1. AlCo (space group Pm3̄m), fixed IrAl cell: PBEsol magnetic moment 0.0 μB/atom
2. hcp Li (space group P63/mmc), +3% uniaxial strain along [0001], other dimensions held: r2SCAN resistivity from phonons at 300 K (in the basal plane) 8.390 μΩ cm, resistivity from phonons at 300 K (along c) 9.322 μΩ cm, electron-phonon coupling constant λ 0.340, electrons' mean free path at 300 K 12.27 nm [observed: unstrained Li (Im-3m): resistivity 9.28 μΩ cm (polycrystal, 293 K, handbook value); unstrained Li (bcc, Im-3m): resistivity 9.3 μΩ cm (295 K); unstrained Li (phase not stated): electron–phonon coupling constant 0.4 (recommended thermodynamic lambda)]
3. Mo (space group Im-3m), -1.6% biaxial strain in the (001) plane: PBEsol volume 15 Å³/atom [observed: unstrained Mo (Im-3m): volume 15.59 Å³/atom (diffraction)]
4. AlInP₂ (space group P3m1): PBEsol hole mass (harmonic mean over directions) 0.295 m_e, shear modulus (Hill average) 37.01 GPa, Young's modulus (Hill average) 95.45 GPa, elastic constant C11 128.5 GPa, elastic constant C12 53.72 GPa